Computed values

| crystal | space group | expt. | theory | theoretical energy band gap [eV] |
|---|---|---|---|---|
| tritin tetraoxide | P2₁/c | Sn3O4 (P21/c): band gap = 2.46 eV (powder, nanostructure, UV-vis diffuse reflectance) | HSE06 | 2.49 |
| Sr₂AlH₄I₃ | P2₁ | - | r2SCAN+rVV10 | 4.21 |
| β-BaCu₂S₂ | - | BaCu2S2 (α, Pnma): band gap = 2.3 eV | HSE06 | 1.44 |
| barium zinc germanate | P6₃ | - | HSE06 | 4.89 |
| BaZnBr₄ | I4₁/a | - | r2SCAN+rVV10 | 4.22 |
| Na₂BaSnTe₄ | I-42m | - | HSE06 | 1.13 |
| GaAlS₃ | P-3m1 | - | HSE06 | 2.82 |
| Zr3Tl2N2 | P63mc | - | HSE06 | 0.00 |